Simulation summary

Calculations on Al1 Cu2 Pt2 (space group R-3m) with PBEsol yield a N(E) within ~0.4 eV of EF of 0.597 states/eV per atom. With r2SCAN, we obtain for Ca3Hf2SnN6 (space group C2/m) a directional harmonic mean hole mass ⟨1/mh*⟩⁻¹ of 0.469 m_e, a Voigt–Reuss–Hill shear modulus of 122.3 GPa, a Young's modulus E in the Hill approximation of 297.0 GPa, a mixing enthalpy with respect to R-3m CaHfN2 and R-3m CaSnN2 of 42.16 meV atom⁻¹, an isotropic Poisson ratio (VRH) of 0.214 and a polycrystalline longitudinal sound velocity of 6.834 km s⁻¹. With HSE06, we obtain for Cu2 Mg1 S4 Si1 (space group Pmn2_1) a computed widest DOS gap near the Fermi level EF of 3.078 eV and a computed E_LUMO − E_HOMO of 3.078 eV. In the lab, it shows a band gap of 3.2 eV (powder, UV/Vis/NIR diffuse reflectance). Calculations on Ca2 Ir1 Pd1 Zn1 (space group Imm2) with PBEsol yield a N(E) within ~0.2 eV of EF of 0.373 states/eV per atom. With vdW-DF-C09, we obtain for Co4 Nb1 Ni1 (space group F-43m) a N(E) within ~0.4 eV of EF of 1.518 states/eV per atom, a spin polarization near the Fermi level of -54.55 % and a largest atomic spin magnetic moment of 1.001 μ_B. With r2SCAN+rVV10, we obtain for gold substituting for zinc (AuZn) in Ge1 In2 N4 Zn1 (space group I-42m) (1-in-4 replacement) a computed E_LUMO − E_HOMO of 0.000 eV. With PBEsol, we obtain for the (110) surface of Fe4Pd5 (space group I4/mmm) (11.3 Å film) a surface formation energy of 2.35 J m-2. Calculations on Co2 Nb3 Si4 Ta1 (space group C2) with PET-OMat-S (machine-learned potential) yield a volume per atom of 14.3 Å³ per atom. Calculations on a (110) slab of Au1 Sb1 (space group Fm-3m) (8.0 Å thick layer) with LDA (remark: doubtful: it includes the strain energy of another functional's geometry) yield a surface formation energy of 0.82 J m-2. Calculations on a (110) slab of Ag4 Au5 Zn4 (space group I4/m) (14.2 Å thick layer) with HSE06 yield a N(E) within ~0.2 eV of EF of 0.258 states/eV per atom. With r2SCAN, we obtain for the (001) surface of Rb2ZrCl2I4 (space group C2/m) (12.8 Å film) an EA of 3.54 eV. Calculations on iron substituting for iridium (FeIr) in Br5 Cl1 Cs2 Ir1 (space group I4mm) (1-in-4 replacement) with r2SCAN yield a unit cell dimension a of 7.579 Å, a c-axis lattice parameter of 10.68 Å, a doped-site bond distance d_avg, averaged over the 6 nearest neighbours of 2.521 Å and a ΔV_atom/V_atom of 0.606 %.